[TM] N8U3W (space group Pm-3m): volume = 11.4 Å³/atom
[MS1] Ca2InLaS3Se (space group Pm): volume = 26.7 Å³/atom
[GAM] Al3NiPt (space group P3m1): volume = 15.0 Å³/atom
[SevenNet-l3i5 (machine-learned potential)] Rb2AsOF5 (space group I4mm): volume = 19.0 Å³/atom
[PET-OMat-S (machine-learned potential)] Ni3PtV6 (space group Amm2): volume = 12.7 Å³/atom
[r2SCAN+D3(BJ)] AlB2-type B2Y: volume = 12.0 Å³/atom [experiment: volume = 12.12 Å³/atom (diffraction)]
[SevenNet-0 (machine-learned potential)] HfPdTi (space group Pnma): volume = 18.6 Å³/atom
[PET-OMAD-S (machine-learned potential)] ZrAgAl (space group Cmcm): volume = 18.0 Å³/atom
[SevenNet-0 (machine-learned potential)] AsBaBiCu (space group P4/nmm): volume = 28.3 Å³/atom
[DFT-PBEsol] Mo3Pb (space group Pm-3n): volume = 16.7 Å³/atom
[rVV10] PtTa2Te6 (space group C2/m): volume = 28.5 Å³/atom
[DFT-PBEsol] FePt5 (space group P4/mmm): volume = 14.5 Å³/atom
[r2SCAN+rVV10] As2PbTe4 (space group Cm): volume = 29.9 Å³/atom
[PET-OMat-S (machine-learned potential)] AgCd6SrZn3 (space group P-6m2): volume = 22.4 Å³/atom
[PET-MAD-S 1.6 (machine-learned potential)] HfNb2Ta2 (space group R-3m): volume = 18.9 Å³/atom
[Stillinger-Weber (force field)] HgS2Zn (space group Pmc2_1): volume = 22.3 Å³/atom